DFT results

compound; symmetry; system; theory; result; observed
D019 Fe3Sn; P6_3/mmc, #194; -; BLYP; "density of electronic states g(E) within roughly 0.2 eV on either side of the Fermi level 0.619 states/eV per atom; spin polarization around the Fermi energy -8.81 %; maximum spin magnetic moment on a single atom 2.382 μB"; ordered moment = 2.27 μB (single crystal, for Fe, 2 K, SQUID saturation magnetisation per Fe)
Rh2Ni2Mg3In; Fmmm; +3% biaxial strain in the (100) plane; DFT (r2SCAN); "density of electronic states g(E) within roughly 0.2 eV on either side of the Fermi level 0.264 states/eV per atom; ΔE vs. the undeformed cell 15.02 meV atom⁻¹; direction-averaged in-plane stress σip (positive for tension) 5.452 GPa"; -
tetragonal Nb7Au; P4/mmm, #123; at 8 GPa; optPBE-vdW; density of electronic states g(E) within roughly 0.2 eV on either side of the Fermi level 0.892 states/eV per atom; -
orthorhombic ZrV2C2; Immm, #71; keeping the TiV2C2 lattice; DFT (PBEsol); density of electronic states g(E) within roughly 0.2 eV on either side of the Fermi level 0.387 states/eV per atom; -
orthorhombic Sc2NiAl; Pmm2, #25; -; optB86b-vdW; "density of electronic states g(E) within roughly 0.2 eV on either side of the Fermi level 0.548 states/eV per atom; average band velocity magnitude at EF 3.417 10⁵ m/s"; -
PtNi5; P4/mmm; on the lattice of CoNi5; DFT (PBEsol); "density of electronic states g(E) within roughly 0.2 eV on either side of the Fermi level 1.541 states/eV per atom; spin polarization around the Fermi energy -71.07 %; maximum spin magnetic moment on a single atom 0.667 μB"; -
Sn3Ge2Pb; I-4m2; -; WC; density of electronic states g(E) within roughly 0.2 eV on either side of the Fermi level 0.145 states/eV per atom; -
CaAg2GaS4; I-42m; -; DFT (PBEsol); "density of electronic states g(E) within roughly 0.2 eV on either side of the Fermi level 0.285 states/eV per atom; Hill-averaged shear modulus GH 19.82 GPa; VRH-averaged elastic modulus E 53.73 GPa; elastic modulus C11 123.2 GPa; elastic modulus C12 68.13 GPa; elastic modulus C13 31.15 GPa"; -
tetragonal TiMnSb; P4/nmm, #129; -; LAK; density of electronic states g(E) within roughly 0.2 eV on either side of the Fermi level 0.402 states/eV per atom; -
Lu2RuAgC; P4/mmm; -; hybrid DFT (HSE06); density of electronic states g(E) within roughly 0.2 eV on either side of the Fermi level 0.338 states/eV per atom; -
tetragonal VCo3Al2; P4/mmm, #123; -1.2% axial strain in the [001] direction; PBEsol+SOC; "density of electronic states g(E) within roughly 0.2 eV on either side of the Fermi level 0.781 states/eV per atom; maximum spin magnetic moment on a single atom 0.658 μB; maximum absolute local orbital moment 0.019 μB"; -
orthorhombic NbWAsP; Imm2, #44; -; DFT (LDA); "density of electronic states g(E) within roughly 0.2 eV on either side of the Fermi level 0.411 states/eV per atom; average band velocity magnitude at EF 4.766 10⁵ m/s"; -
rhombohedral Pd3InSnSe2; R-3m, #166; -; DFT (r2SCAN); density of electronic states g(E) within roughly 0.2 eV on either side of the Fermi level 0.543 states/eV per atom; -
Ru5Ni; P-6m2; +3.6% uniaxial strain along [1-100]; mBEEF; "density of electronic states g(E) within roughly 0.2 eV on either side of the Fermi level 0.870 states/eV per atom; ΔE vs. the undeformed cell 21.34 meV atom⁻¹; σ (uniaxial, tension positive) 15.20 GPa"; -
orthorhombic SnGe4; Imma, #74; -; r2SCAN+rVV10; density of electronic states g(E) within roughly 0.2 eV on either side of the Fermi level 0.027 states/eV per atom; -
orthorhombic TiRuAuPt; Pmmm, #47; -; DFT (PBEsol); "density of electronic states g(E) within roughly 0.2 eV on either side of the Fermi level 0.671 states/eV per atom; average band velocity magnitude at EF 3.335 10⁵ m/s; Hill-averaged shear modulus GH 122.1 GPa; VRH-averaged elastic modulus E 314.2 GPa; directionally averaged bare plasma frequency 4.184 eV; (ρλ)_avg over directions 11.68 10⁻¹⁶ Ω m²"; -